DFT results

Q: What does HSE06 hybrid DFT give for Gd2GeB2O8 [P21/c]?
A: The theoretical band gap is 5.85 eV.

Task: estimate the an optimally tuned hybrid with spin-orbit coupling result for ordered Mg0.5Cd0.5Se [P-4m2].
Answer: theoretical band gap 3.12 eV

Task: estimate the HSE06 hybrid DFT result for K2SiSe4 [C2/m].
Answer: theoretical band gap 2.46 eV

Task: estimate the OFR2 result for Fe5Co6Ga [Immm].
Answer: theoretical band gap 0.00 eV

Task: estimate the HSEsol result for In31SbSe32S16 [Cm].
Answer: theoretical band gap 1.96 eV

Q: What does HSE06 hybrid DFT give for Ba2ZnGe2O7 [P-421m]?
A: The theoretical band gap is 5.07 eV.

Task: estimate the DD-r²SCANH with spin-orbit coupling result for Cu4Al3Sb(SO4)8 [C2/m].
Answer: theoretical band gap 6.03 eV

Task: estimate the r²SCAN+rVV10 result for C5N4 [R3c].
Answer: theoretical band gap 6.16 eV

Task: estimate the HSE06 hybrid DFT result for Ag2ZnSnSeS3 [Cm].
Answer: theoretical band gap 1.12 eV

Q: What does HSEsol give for In15BTe8S16 [Cm]?
A: The theoretical band gap is 2.38 eV.

Q: What does HSE06 hybrid DFT give for kagome-staircase manganese(II) orthovanadate?
A: The theoretical band gap is 3.04 eV.

Task: estimate the HSE06 hybrid DFT result for BiScS3 [P21/m].
Answer: theoretical band gap 1.88 eV

Task: estimate the HSE06 hybrid DFT result for mercury thioindate thiospinel.
Answer: theoretical band gap 1.42 eV
Experimentally, it has a band gap of 1.67 eV (10 K, optical transmission).

Q: What does PBE0 give for Sr7Mg16VO24 [P1]?
A: The theoretical band gap is 3.99 eV.

Q: What does r²SCAN+rVV10 give for LiSbTe2 [R-3m]?
A: The theoretical band gap is 0.95 eV.

Q: What does HSE06 hybrid DFT give for PbGa2Te4 [Cccm]?
A: The theoretical band gap is 1.30 eV.

Task: estimate the HSE06 hybrid DFT result for MgInPSe [R3m].
Answer: theoretical band gap 1.96 eV

Q: What does HSE06 hybrid DFT give for KBiW2O8 [C2/c]?
A: The theoretical band gap is 4.02 eV.

Q: What does HSE06 hybrid DFT give for Er2Sn2O7 (erbium stannate) [Fd-3m] (remark: 4f levels left out)?
A: The theoretical band gap is 4.55 eV.

Q: What does DD-r²SCANH with spin-orbit coupling give for Be2Si2AsP3 [C2]?
A: The theoretical band gap is 1.77 eV.

Q: What does r²SCAN+U give for FeV2O6 [C2/m]?
A: The theoretical band gap is 1.41 eV.

Task: estimate the HSE06 hybrid DFT result for BaGe2 (barium digermanide) [Pnma].
Answer: theoretical band gap 0.99 eV
In experiments on it, the band gap is 1.0 eV (orthorhombic).

Task: estimate the HSE06 hybrid DFT result for La4PtTe3 [Cmmm].
Answer: theoretical band gap 0.00 eV

Task: estimate the HSE06 hybrid DFT result for Nd2S3 (dineodymium trisulfide) [Pnma] (remark: 4f levels left out).
Answer: theoretical band gap 1.53 eV
Measurements on Nd2S3 (phase not stated) find a band gap of 2.7 eV.